Calculated properties

DFT (LDA) gives WBaAs3 in C2/m (at 1.5 GPa) a density of states within about 0.2 eV of the Fermi level of 0.375 states/eV per atom. DFT-PBEsol predicts that InAl5As6 in P-31m (remark: without LO-TO splitting) has a highest zone-center phonon frequency of 341 cm⁻¹. r²SCAN+SOC gives ZnTiMg in P4/nmm (on the lattice of MgHfZn) a density of states within about 0.2 eV of the Fermi level of 0.655 states/eV per atom. PET-MAD-S 1.6 (machine-learned potential) gives Li2O in P4_2/mnm a volume of 9 Å³ per atom. In experiments on Li2O (Fm-3m), the volume is 8.19 Å³/atom (diffraction). PET-OMat-S (machine-learned potential) predicts that Hg2Cd2SeTe3 in P3m1 has a lowest optical phonon at the zone centre (negative if imaginary) of 19.20 cm⁻¹. r²SCAN+D3(BJ) gives TaS2 in R-3m (-2.4% uniaxial strain along [1-100], other dimensions held) a lowest optical phonon at the zone centre (negative if imaginary) of 227.4 cm⁻¹. GLLB-SC predicts that CuAlTe2 in I-42d has a theoretical smallest direct gap of 2.430 eV. Experimentally, it has a band gap of 2.06 eV. DFT-r2SCAN predicts that Al4Zn2La2SiGe in Amm2 has a density of states within about 0.2 eV of the Fermi level of 0.494 states/eV per atom. DFT-HSE06 gives CuAgBa2P2 in P-6m2 (remark: without LO-TO splitting) a highest zone-center phonon frequency of 250 cm⁻¹. GW (G0W0 from HSE06) predicts that ZrBi2SrO6 in R3 (at 4 GPa) has a theoretical band gap of 4.4 eV. rev-vdW-DF2 gives ZnCaSrN2 in I4mm a volume of 18 Å³ per atom. HSE03 gives CsCl-type InLa in Pm-3m a theoretical band gap of 0.0 eV. PET-OMat-S (machine-learned potential) predicts that PbSnGe2Si8 in P1 has a volume of 23 Å³ per atom. DFT-r2SCAN predicts that D022 TaNi3 in I4/mmm (-3.6% biaxial strain in the (001) plane) has a volume of 12 Å³ per atom. Experiment gives unstrained TaNi3 (I4/mmm) a volume of 12.26 Å³/atom (diffraction). PET-OMat-S (machine-learned potential) gives Au2Cs4SbP in Amm2 a bulk modulus of 13 GPa. DFT (LDA) gives GaLa2Si2 in Immm a formation energy of -0.6 eV per atom.